Compound, Symmetry, Case, Functional, Remark, Result, measured
PbCdSeTe, R3m, -1.6% uniaxial strain along [0001], LDA, without LO-TO splitting, highest zone-center phonon 135 cm⁻¹, -
monoclinic hafnia, P21/c, -, HSE06@PBE, -, calculated smallest direct gap 5.902 eV, "smallest direct gap 5.61 eV (monoclinic, powder, 300 K, diffuse reflectance)"
strontium lanthanum gallate, I4mm, -1% axial strain in the [110] direction, PBEsol, -, static dielectric constant 30.9, unstrained SrLaGaO4 (I4/mmm): static permittivity 22
BiI3, C2/m, -, PBE+D3(BJ), without LO-TO splitting, highest zone-center phonon 137 cm⁻¹, -
InGaAlP3, Cm, at 1 GPa, GW (G0W0 from PBE), -, calculated band gap 2.17 eV, -
SrTiO2, R3m, -, MACE-MPA-0 (machine-learned potential), -, volume 16.7 Å³ per atom, -
Si7C4Ge3, Imm2, -, MACE-MPA-0 (machine-learned potential), -, volume 14.1 Å³ per atom, -
Li2Zn3Te4, P-43m, "biaxial ε_∥ = -1.6%, (111) plane", PBEsol, -, lattice constant a 6.120 Å; density 5.222 g/cm³; mean distance to the nearest neighbour 2.639 Å; shortest distance from Te to its first shell of neighbours 2.626 Å; longest distance from Te to its first shell of neighbours 2.679 Å; strain normal to the (111) plane 1.148 %, -